Computed values

In the lab, GaP (F-43m) shows a band gap of 2.26 eV (zinc blende, indirect). SCAN predicts that zinc-blende GaP (F-43m) has a calculated band gap of 1.8 eV. Experimentally, unstrained MgAl2O4 (Fd-3m) has a volume of 9.87 Å³/atom (diffraction). rigid-ion Morse (force field) predicts that MgAl2O4 spinel (Fd-3m) (-2.4% biaxial strain in the (111) plane) has a volume per atom of 9 Å³/atom. MN12-SX predicts that InAlO3 (R3m) has a calculated direct band gap of 3.724 eV. Measurements on LaCuO2 (R-3m) find a volume of 18.10 Å³/atom (diffraction). r2SCAN meta-GGA gives 3R-LaCuO2 a volume per atom of 18 Å³/atom. r2SCAN meta-GGA gives MgLiCuSnS4 (I-4) (remark: without LO-TO splitting) a highest-frequency Γ mode without LO–TO splitting of 382 cm⁻¹. DFT (PBEsol) gives NiAs-type PdTe (+1% biaxial strain in the (0001) plane) a wavenumber of the lowest-lying optical phonon at the Brillouin zone centre (negative if imaginary) of 67.15 cm⁻¹. r2SCAN+rVV10 gives VCrB2 (Amm2) a volume per atom of 9 Å³/atom. HSE06 hybrid DFT predicts that TaNb2Mn (Immm) (on the lattice of HfNb2Mn) (remark: without LO-TO splitting) has a highest-frequency Γ mode without LO–TO splitting of 261 cm⁻¹. LAK gives Ti3ZnC2 (P63/mmc) an E_f of -0.7 eV/atom. r2SCAN meta-GGA gives SrMg7O8 (P3m1) a low-frequency dielectric constant of 6. MACE-MPA-0+D3(BJ) (machine-learned potential) gives AuBGeO4 (I-4) a G_VRH of 39.29 GPa, a VRH-averaged elastic modulus E of 107.9 GPa, an elastic stiffness constant C11 of 217.9 GPa, an elastic stiffness constant C12 of 106.2 GPa, an elastic stiffness constant C13 of 115.4 GPa and an elastic stiffness constant C33 of 171.1 GPa. PET-MAD-S 1.6 (machine-learned potential) gives PdCu4Sn (F-43m) a volume per atom of 14 Å³/atom.